Within optB86b-vdW, SrSn5 in P6/mmm, No. 191 is found to have an enthalpy of formation of -0.33 eV/atom.
Within MS2, MgPtCuTl in F-43m, No. 216 (remark: doubtful: it includes the strain energy of another functional's geometry) is found to have an enthalpy of formation of -0.20 eV/atom.
As measured, NiO (R-3m) has a formation enthalpy of -239.7 kJ/mol (powder, 298 K, experimental value from Kubaschewski's thermochemical tables). nickel monoxide (NiO) in R-3m, No. 166 was studied in DFT-PBEsol, where its enthalpy of formation equals -0.64 eV/atom.
Within DFT-r2SCAN, Sr4SeTe3 in Cmmm, No. 65 is found to have an enthalpy of formation of -2.11 eV/atom.
Ga5Al3N7P in P3m1 was studied in LAK (remark: doubtful: it includes the strain energy of another functional's geometry), where its enthalpy of formation equals -0.81 eV/atom.
Within MACE-MPA-0 (machine-learned potential), Sc8Zr2ZnIn in I4/mmm is found to have an enthalpy of formation of -0.11 eV/atom.
Ti3Ir2NiSi3 in P-62m, No. 189 was studied in DFT-r2SCAN, where its enthalpy of formation equals -0.80 eV/atom.
Within DFT-r2SCAN, MgHg2Se2Te in Cm, No. 8 is found to have an enthalpy of formation of -0.59 eV/atom.
Hf3InN4 in Pm-3m, No. 221 was studied in DFT-r2SCAN, where its enthalpy of formation equals -1.26 eV/atom.
In7P2AsSb4 in R3m, No. 160 was studied in mBEEF (remark: doubtful: it includes the strain energy of another functional's geometry), where its enthalpy of formation equals -0.20 eV/atom.
PtAu2Al in I-4m2, No. 119 was studied in DFT-r2SCAN, where its enthalpy of formation equals -0.36 eV/atom.
VFe2Rh in I4/mmm was studied in RPA@PBEsol (remark: doubtful: it includes the strain energy of another functional's geometry), where its enthalpy of formation equals -0.08 eV/atom.
Rh2As in Fm-3m was studied in AM05, where its enthalpy of formation equals -0.44 eV/atom.
Within DFT (LDA), Ti2ZrAl6 in P6/mmm, No. 191 (remark: doubtful: it includes the strain energy of another functional's geometry) is found to have an enthalpy of formation of -0.35 eV/atom.
Nb2Ru2CN2 in Imm2, No. 44 was studied in SG4, where its enthalpy of formation equals -0.28 eV/atom.
Within DFT-HSE06, Mg3HgZn4Te8 in P3m1 (remark: doubtful: it includes the strain energy of another functional's geometry) is found to have an enthalpy of formation of -0.71 eV/atom.
Within DFT-r2SCAN, MgZn2In2O6 in R3m, No. 160 is found to have an enthalpy of formation of -1.88 eV/atom.
Pt5PdGe2Si in Amm2, No. 38 was studied in DFT-PBEsol, where its enthalpy of formation equals -0.54 eV/atom.
Ca2CdTeO6 in R3, No. 146 was studied in DFT-PBEsol, where its enthalpy of formation equals -2.01 eV/atom.
Within SevenNet-0 (machine-learned potential), β-silver aluminium oxide is found to have an enthalpy of formation of -1.92 eV/atom.
Cu2CrScO4 in C2/m, No. 12 was studied in AM05 (remark: doubtful: it includes the strain energy of another functional's geometry), where its enthalpy of formation equals -1.89 eV/atom.
Within PET-OMAD-S (machine-learned potential), Li2HgSnSSe3 in Cm is found to have an enthalpy of formation of -0.69 eV/atom.
Ca4MgTe5 in R-3m was studied in DFT-HSE06 (remark: doubtful: it includes the strain energy of another functional's geometry), where its enthalpy of formation equals -1.66 eV/atom.
AgAuTe2 in P3m1, No. 156 was studied in DFT (LDA), where its enthalpy of formation equals 0.11 eV/atom.
Within DFT-r2SCAN, InGa3O6 in Cm is found to have an enthalpy of formation of -2.01 eV/atom.
Within DFT-HSE06, Sr2CdPSb in Cmc21, No. 36 is found to have an enthalpy of formation of -1.00 eV/atom.
Within DFT-r2SCAN, Na2BeS2 in Ibam, No. 72 is found to have an enthalpy of formation of -1.30 eV/atom.
Ru2Cu2Co in Immm was studied in DFT-HSE06 (remark: doubtful: it relaxed to a cell whose proportions differ from the given one's by over 8%), where its enthalpy of formation equals 0.14 eV/atom.
Within HSE06+D3(BJ), La2IrNi in R3m, No. 160 is found to have an enthalpy of formation of -0.36 eV/atom.
MgY2Ag in Fm-3m, No. 225 was studied in SCAN (remark: doubtful: it includes the strain energy of another functional's geometry), where its enthalpy of formation equals -0.23 eV/atom.
Within PET-MAD-S 1.6 (machine-learned potential), Sr2PbS3 in P-3m1, No. 164 is found to have an enthalpy of formation of -1.90 eV/atom.
Within DFT-r2SCAN, Zn3AsBr2Cl in Pm, No. 6 is found to have an enthalpy of formation of -0.88 eV/atom.